monoclinic HfV₃C₄ (space group C2/m, no. 12) by GFN1-xTB (tight binding) (remark: without LO-TO splitting) → highest phonon wavenumber at q = 0 (without LO–TO splitting) 583 cm-1
ScInN2 (space group P4/mmm), +1.2% uniaxial strain along [110] by DFT-PBEsol (remark: without LO-TO splitting) → highest phonon wavenumber at q = 0 (without LO–TO splitting) 513 cm-1
perite (PbBiO₂Cl), -3% biaxial strain in (100), no Poisson relaxation by DFT-PBEsol (remark: without LO-TO splitting) → highest phonon wavenumber at q = 0 (without LO–TO splitting) 550 cm-1
1T-HfSe2 (space group P-3m1), -1.6% biaxial strain in the (0001) plane by PBE+D3(BJ) (remark: without LO-TO splitting) → highest phonon wavenumber at q = 0 (without LO–TO splitting) 227 cm-1
hcp rhodium metal by PET-OMat-S (machine-learned potential) (remark: without LO-TO splitting) → highest phonon wavenumber at q = 0 (without LO–TO splitting) 242 cm-1
rock-salt tin antimonide by DFT (LDA) (remark: without LO-TO splitting) → highest phonon wavenumber at q = 0 (without LO–TO splitting) 86 cm-1
γ-molybdenum monocarbide (space group P-6m2, no. 187), +0.5% uniaxial strain parallel to [0001] by MACE-MPA-0 (machine-learned potential) (remark: without LO-TO splitting) → highest phonon wavenumber at q = 0 (without LO–TO splitting) 504 cm-1
rhombohedral In₄NP₂As (space group R3m, no. 160) by DFT-PBE (remark: without LO-TO splitting) → highest phonon wavenumber at q = 0 (without LO–TO splitting) 468 cm-1
rhombohedral CaMgFe₄O₈ (space group R3m, no. 160) by PET-OMat-S (machine-learned potential) (remark: without LO-TO splitting) → highest phonon wavenumber at q = 0 (without LO–TO splitting) 634 cm-1
rhombohedral AgCu₂Al₂ (space group R3m, no. 160) by EAM (force field) (remark: without LO-TO splitting) → highest phonon wavenumber at q = 0 (without LO–TO splitting) 275 cm-1
In2GaPAs2 (space group P3m1), +3% uniaxial strain along [0001] by SevenNet-l3i5 (machine-learned potential) (remark: without LO-TO splitting) → highest phonon wavenumber at q = 0 (without LO–TO splitting) 321 cm-1
ScPO4 (space group I-4) by DFT (r2SCAN) (remark: without LO-TO splitting) → highest phonon wavenumber at q = 0 (without LO–TO splitting) 1103 cm-1
hexagonal WSTe (space group P-6m2, no. 187), ε_biax = +1.2% in the (0001) plane by PET-MAD-S 1.6+D3(BJ) (machine-learned potential) (remark: without LO-TO splitting) → highest phonon wavenumber at q = 0 (without LO–TO splitting) 404 cm-1
cubic AgAl (space group Fd-3m, no. 227) by DFT-PBEsol (remark: without LO-TO splitting) → highest phonon wavenumber at q = 0 (without LO–TO splitting) 232 cm-1
cubic Sc₃GaSi (space group Pm-3m, no. 221) by PET-OMAD-S (machine-learned potential) (remark: without LO-TO splitting) → highest phonon wavenumber at q = 0 (without LO–TO splitting) 487 cm-1
double perovskite barium magnesium tungstate, ε_biax = +0.8% in the (001) plane by DFT-PBEsol (remark: without LO-TO splitting) → highest phonon wavenumber at q = 0 (without LO–TO splitting) 802 cm-1 [experiment: unstrained Ba2MgWO6 (Fm-3m): highest zone-centre phonon = 812 cm⁻¹ (powder, Raman)]
Al2NP (space group P3m1), -2.4% uniaxial strain along [1-100] by PW91 (remark: doubtful: the k-mesh, or the interpolation on it, may be too coarse; without LO-TO splitting) → highest phonon wavenumber at q = 0 (without LO–TO splitting) 632 cm-1
h-boron nitride (space group P6₃/mmc, no. 194), uniaxially strained by +3% along [11-20], zero transverse strain by rev-vdW-DF2 (remark: without LO-TO splitting) → highest phonon wavenumber at q = 0 (without LO–TO splitting) 1287 cm-1 [experiment: unstrained BN (hexagonal, AA' stacking, P63/mmc): highest zone-centre phonon = 1367 cm⁻¹ (infrared spectroscopy)]
trigonal GeSi₃ (space group P3m1, no. 156), +2% biaxial strain in (10-10), no Poisson relaxation by GFN1-xTB (tight binding) (remark: without LO-TO splitting) → highest phonon wavenumber at q = 0 (without LO–TO splitting) 416 cm-1 [experiment: Si0.75Ge0.25 (diamond-type random alloy, Fd-3m): highest zone-centre phonon = 502 cm⁻¹ (film, 300 K, Raman scattering)]
rhombohedral Ru₂NiAg (space group R-3m, no. 166) by PET-OMat-S (machine-learned potential) (remark: without LO-TO splitting) → highest phonon wavenumber at q = 0 (without LO–TO splitting) 258 cm-1
rhombohedral PbTiO₃ (PTO) (space group R3m, no. 160) by PET-OMat-S (machine-learned potential) (remark: without LO-TO splitting) → highest phonon wavenumber at q = 0 (without LO–TO splitting) 568 cm-1 [experiment: PbTiO3 (tetragonal, P4mm): highest zone-centre phonon = 794 cm⁻¹ (single crystal, A1(LO3) mode, Raman)]
tetragonal CdGeO₂ (space group P4mm, no. 99) by rev-vdW-DF2 (remark: without LO-TO splitting) → highest phonon wavenumber at q = 0 (without LO–TO splitting) 454 cm-1
tetragonal AlB₂P₂As (space group I-4m2, no. 119) by DFT-PBE (remark: without LO-TO splitting) → highest phonon wavenumber at q = 0 (without LO–TO splitting) 685 cm-1
trigonal CoPtFe (space group P3m1, no. 156) by EAM (force field) (remark: without LO-TO splitting) → highest phonon wavenumber at q = 0 (without LO–TO splitting) 274 cm-1
zinc-blende cadmium sulphide (space group F-43m, no. 216) by PBEsol+U (remark: without LO-TO splitting) → highest phonon wavenumber at q = 0 (without LO–TO splitting) 232 cm-1 [experiment: CdS (F-43m): highest zone-centre phonon = 246 cm⁻¹ (film, 4.1 nm, 100 K, in situ resonant Raman)]
orthorhombic NaInCu₂O₄ (space group Amm2, no. 38) by MACE-MPA-0 (machine-learned potential) (remark: without LO-TO splitting) → highest phonon wavenumber at q = 0 (without LO–TO splitting) 603 cm-1
orthorhombic NaK₃H₄ (space group Pmmm, no. 47) by DFT (LDA) (remark: without LO-TO splitting) → highest phonon wavenumber at q = 0 (without LO–TO splitting) 848 cm-1
trigonal InGaN₂ (space group P3m1, no. 156) by PET-MAD-S 1.6 (machine-learned potential) (remark: without LO-TO splitting) → highest phonon wavenumber at q = 0 (without LO–TO splitting) 659 cm-1
orthorhombic Ag₂Cu₂In₃Sn (space group Pmm2, no. 25) by PET-OMat-S (machine-learned potential) (remark: without LO-TO splitting) → highest phonon wavenumber at q = 0 (without LO–TO splitting) 167 cm-1
AgO (space group P42/mmc), -0.75% biaxial strain in the (001) plane by DFT (r2SCAN) (remark: without LO-TO splitting) → highest phonon wavenumber at q = 0 (without LO–TO splitting) 472 cm-1
tetragonal RhAl₄ (space group I4/m, no. 87) by MACE-MPA-0 (machine-learned potential) (remark: without LO-TO splitting) → highest phonon wavenumber at q = 0 (without LO–TO splitting) 332 cm-1
tetragonal AgAlTe₂ (silver aluminum telluride) (space group I-42d, no. 122), ε_biax = -0.8% in the (001) plane by DFT-PBE (remark: without LO-TO splitting) → highest phonon wavenumber at q = 0 (without LO–TO splitting) 305 cm-1